DFT results

compound & space group & case & theory & remark & cell volume per atom [A^3/atom] & observed \\
\hline
RbTaF3 & Pm-3m & - & HSE06 hybrid DFT & doubtful: the cells may be in different spin or electronic states, so their differences needn't come from the stated change & 16 & - \\
NbSe & P$\bar{6}$m2 & - & PET-OMAD-S (machine-learned potential) & - & 17 & - \\
TaAl$_2$ & P4/nmm & - & r2SCAN+SOC & - & 17 & - \\
MgSiO$_3$ post-perovskite & Cmcm & -2% uniaxial strain along [010] & PET-OMat-S+D3(BJ) (machine-learned potential) & - & 8 & unstrained MgSiO3 (Pbca): volume 10.42 Å³/atom (diffraction) \\
HfZr$_2$ & P6/mmm & - & AM05 & - & 22 & - \\
WAl & P4/mmm & - & SCAN & - & 15 & - \\
BAl$_3$P$_2$As$_2$ & Pmm2 & - & GGA-PBEsol & - & 19 & - \\
CuAuIn$_2$ & P4/mmm & at 10 GPa & MACE-MPA-0 (machine-learned potential) & - & 18 & - \\
BaAg$_2$Al$_3$ & P6/mmm & - & DFT-LDA & - & 20 & - \\
TiS & P6$_3$/mmc & - & HSE06 hybrid DFT & - & 14 & volume 15.18 Å³/atom (diffraction) \\
Ti3Cu4 & I4/mmm & - & HSE06 hybrid DFT & - & 14 & volume 13.86 Å³/atom (diffraction) \\
Sc$_3$Pd$_2$Zn$_3$ & P$\bar{6}$2m & - & r2SCAN+SOC & - & 18 & - \\